[HSE06 hybrid DFT] rocksaline MgMoN2, +2.25% [0001]/[11-20] shear strain: computed smallest direct gap = 2.405 eV
[DFT-LDA] 3R-molybdenum diselenide (R3m, no. 160), (0001) in-plane biaxial strain of +1.2%: computed smallest direct gap = 1.466 eV [experiment: unstrained MoSe2 (P63/mmc): smallest direct gap = 1.54 eV (spectroscopic ellipsometry)]
[HSE06 hybrid DFT] K4BeP2 (R-3m, no. 166): computed smallest direct gap = 2.016 eV
[DFT-LDA] KCaBN2 (I-4m2, no. 119): computed smallest direct gap = 1.293 eV